Simulation summary

[HSE06 hybrid DFT] LaCuTeS [P21/c]: calculated least direct gap = 1.06 eV
[HSE06 hybrid DFT] α-trisilicon tetranitride: calculated least direct gap = 6.21 eV; vs expt.: optical gap = 5.6 eV (powder, diffuse reflectance edge)
[HSE06 hybrid DFT] Ca2ZnAsN [P21/m]: calculated least direct gap = 1.58 eV, calculated band gap with spin-orbit coupling = 1.45 eV, density = 3.94 g/cm³, energy above competing phases = -35 meV/atom
[HSE06 hybrid DFT] K2HgSnTe4 [I-42m]: calculated least direct gap = 1.36 eV
[r2SCAN+rVV10] spinel magnesium thioindate: calculated least direct gap = 2.17 eV
[HSE06 hybrid DFT] TeSe2 [C2, #5]: calculated least direct gap = 1.25 eV
[HSE06 hybrid DFT] HgZnTe2 [P-4m2]: calculated least direct gap = 0.97 eV
[HSE06 hybrid DFT] hydrogen iodate [P2_12_12_1, #19]: calculated least direct gap = 4.60 eV
[HSE06 hybrid DFT] CuGa5Te8 [P-42m, #111]: calculated least direct gap = 1.00 eV
[HSE06 hybrid DFT] Bi3AsTe3S3 [P1]: calculated least direct gap = 0.79 eV
[HSE06 hybrid DFT] Na5BiO5 [C2/m, #12]: calculated least direct gap = 2.64 eV
[HSE06 hybrid DFT] YWN3 [C2/c]: calculated least direct gap = 3.54 eV
[HSE06 hybrid DFT] barium monoferrite (BaFe2S4): calculated least direct gap = 2.66 eV
[r2SCAN+U] orthorhombic Gd2TiO5: calculated least direct gap = 4.07 eV, calculated band gap with spin-orbit coupling = 3.92 eV
[HSE06 hybrid DFT] BaO3 [P-421m]: calculated least direct gap = 4.32 eV, calculated band gap with spin-orbit coupling = 4.24 eV
[HSE06 hybrid DFT] Li2SnS3 [Cc]: calculated least direct gap = 2.91 eV; vs expt.: Li2SnS3 (C2/c): band gap = 2.38 eV
[HSE06 hybrid DFT] AgGa5S8 [P-42m]: calculated least direct gap = 2.58 eV, calculated band gap with spin-orbit coupling = 2.32 eV, density = 3.82 g/cm³, energy above competing phases = 5 meV/atom
[HSE06 hybrid DFT] SrHF3 [Pnma, #62]: calculated least direct gap = 9.75 eV
[HSE06 hybrid DFT] CaGa2P2 [P6_3/mmc, #194]: calculated least direct gap = 1.54 eV, calculated band gap with spin-orbit coupling = 0.81 eV
[HSE06 hybrid DFT] SrCaSi [Pnma, #62]: calculated least direct gap = 0.82 eV
[HSE06 hybrid DFT] Sc3InS6 [R3, #146]: calculated least direct gap = 2.85 eV, calculated band gap with spin-orbit coupling = 2.39 eV, density = 3.43 g/cm³, energy above competing phases = 49 meV/atom
[HSE06 hybrid DFT] BaTm2O4 [Cmcm, #63] (remark: 4f levels left out): calculated least direct gap = 4.46 eV
[HSE06 hybrid DFT] SrSiN2 [P2_1/c, #14]: calculated least direct gap = 4.20 eV; vs expt.: band gap = 4.2 eV (powder, diffuse reflectance)
[HSE06 hybrid DFT] Ba3MoO6 [P2_1/c, #14]: calculated least direct gap = 3.71 eV, density = 5.99 g/cm³, energy above competing phases = 20 meV/atom